Computed values

Within MS-PBEl, NiAgO2 in No. 15 is found to have a magnetic moment per atom of 0.25 μ_B/atom.
Pt3ZrTeSe7 in P3m1 (at 1.5 GPa) was studied in mBEEF, where its density of electronic states g(E) within roughly 0.4 eV on either side of the Fermi level equals 0.255 states/eV per atom.
Within SevenNet-0 (machine-learned potential), TaFeLaBaO6 in No. 8 (remark: without LO-TO splitting) is found to have a highest phonon wavenumber at q = 0 (without LO–TO splitting) of 738 cm^-1.
Within PET-OMat-S (machine-learned potential), Mg3CdHf4Au6 in Pm is found to have an average volume per atom of 20.4 A^3/atom.
Al3Ti2Hf2 in No. 191 was studied in r²SCAN, where its unit-cell parameter a equals 5.243 Å, its lattice parameter c equals 5.155 Å, its density equals 7.222 g/cm3, its ⟨dNN⟩ equals 2.665 Å, its shortest bond length from Al to its first coordination sphere equals 2.621 Å and its longest Al bond length in the first coordination shell equals 2.989 Å.
RhCaF6 in No. 166 was studied in TM, where its magnetic moment per atom equals 0.12 μ_B/atom.
β-Be3N2 was studied in HSE06, where its unit-cell parameter a equals 2.830 Å, its lattice parameter c equals 9.701 Å, its density equals 2.717 g/cm3, its ⟨dNN⟩ equals 1.681 Å, its shortest bond length from N to its first coordination sphere equals 1.634 Å and its longest N bond length in the first coordination shell equals 1.801 Å. Experiment gives it a = 2.841, c = 9.693 Å (β) and a density of 2.71 g/cm³ (β, hexagonal, theoretical density).
FeMo3 in No. 223 was studied in PBEsol+DMFT, where its highest long-lived on-site d-electron moment in the paramagnetic (PM) phase equals 1.480 Bohr magnetons, its highest instantaneous on-site magnetic moment of the d electrons equals 2.247 Bohr magnetons and its quasiparticle mass renormalisation equals 2.309.
Within MACE-MPA-0 (machine-learned potential), Cd3HgS2Te2 in Pm is found to have an average volume per atom of 31.4 A^3/atom.
Within LDA, Hf6GaN in R-3 (remark: doubtful: it includes the strain energy of another functional's geometry) is found to have an E_f of -0.67 eV atom⁻¹.
CdZnCs4Sb2H2 in No. 6 (+0.5% [001] uniaxial strain) was studied in HSE06, where its unit-cell parameter a equals 7.893 Å, its lattice parameter b equals 4.679 Å, its lattice parameter c equals 11.00 Å, its density equals 4.151 g/cm3, its ⟨dNN⟩ equals 2.598 Å and its shortest bond length from Cd to its first coordination sphere equals 1.869 Å.
MoGe2 in No. 180 (ε_biax = +1.5% in the (0001) plane, all other strains zero) was studied in r²SCAN0, where its strain energy Es equals 8.744 meV per atom and its average in-plane stress (σxx + σyy)/2 (tensile > 0) equals 6.127 GPa.
Within r²SCAN, PtBaSi in No. 198 (constrained to the BaRhSi lattice) is found to have a density of electronic states g(E) within roughly 0.4 eV on either side of the Fermi level of 0.271 states/eV per atom.
Within BEEF-vdW, CdAu3 in No. 139 (-1% [110] uniaxial strain) is found to have an average volume per atom of 19.2 A^3/atom. When unstrained CdAu3 (P4/mmm) is measured, the volume is 17.46 Å³/atom (diffraction).
Within PBEsol, La3Ga in P4/mmm is found to have a K0 of 35 GPa.
InAl3N2As2 in Cm was studied in MACE-MPA-0 (machine-learned potential) (remark: doubtful: it relaxed to a cell whose proportions differ from the given one's by over 8%), where its average volume per atom equals 17.1 A^3/atom.
Al4In2P5Sb in No. 156 was studied in SCAN (remark: doubtful: it includes the strain energy of another functional's geometry), where its E_f equals -0.50 eV atom⁻¹.
Within PET-OMAD-S (machine-learned potential), TaIr3Al2 in P4/mmm (remark: without LO-TO splitting) is found to have a highest phonon wavenumber at q = 0 (without LO–TO splitting) of 394 cm^-1.
Within MACE-MPA-0+D3(BJ) (machine-learned potential), TeSeO4 in No. 5 is found to have an E_f of -1.04 eV atom⁻¹.
Ca3AsBrCl2 in No. 123 was studied in BLYP, where its average volume per atom equals 29.8 A^3/atom.
TaFePb2O6 in No. 123 was studied in LDA+U (remark: not the ground state), where its magnetic moment per atom equals 0.50 μ_B/atom.
Within PBEsol, Al3GaP2Sb2 in No. 8 (remark: doubtful) is found to have an effective mass of electrons of 0.32 m_0.
CrB-type YGe was studied in HSE06, where its density of electronic states g(E) within roughly 0.2 eV on either side of the Fermi level equals 0.394 states/eV per atom and its mean Fermi velocity ⟨vF⟩ equals 6.011 10⁵ m/s.
Within r²SCAN, TiSi in No. 123 (constrained to the TiAl lattice) (remark: doubtful) is found to have a density of electronic states g(E) within roughly 0.2 eV on either side of the Fermi level of 0.597 states/eV per atom.
Within r²SCAN, AuIn3Ag12 in No. 42 (remark: doubtful: the average over energy may be far from the value at the Fermi level itself, and can even change the other way) is found to have a density of electronic states g(E) within roughly 0.4 eV on either side of the Fermi level of 0.277 states/eV per atom.
Within BEEF-vdW, Pt9MnHf2 in No. 123 is found to have an E_f of -0.84 eV atom⁻¹.
Within rigid-ion Morse (force field), Mg2GeO4 in Cmc21 is found to have an average volume per atom of 9.6 A^3/atom. Experimentally, Mg2GeO4 (Fd-3m) has a volume of 10.01 Å³/atom (diffraction).
Mo2TiHfO10 in No. 2 (+1.6% [001] uniaxial strain) was studied in HSE06 (remark: doubtful), where its orientationally averaged effective hole mass (harmonic average) equals 1.579 m_0.
Within r²SCAN, Cu5Ge in R32 (+1.5% uniaxial strain along [11-20]) is found to have a mean ε_trans of -0.520 %.
C14H14N4O4 in No. 2 was studied in PET-MAD-S 1.6+D3(BJ) (machine-learned potential) (remark: without LO-TO splitting), where its highest phonon wavenumber at q = 0 (without LO–TO splitting) equals 3213 cm^-1.
Within PBEsol+DMFT, ScTi2Cr3 in P4/mmm (+3.6% biaxial strain in the (001) plane, other dimensions held) is found to have a highest long-lived on-site d-electron moment in the paramagnetic (PM) phase of 3.052 Bohr magnetons and a highest instantaneous on-site magnetic moment of the d electrons of 3.401 Bohr magnetons.
phenanthrene (C14H10) (at 3 GPa) was studied in non-SCC DFTB+LJ (tight binding) (remark: doubtful), where its effective mass of electrons equals 7.52 m_0.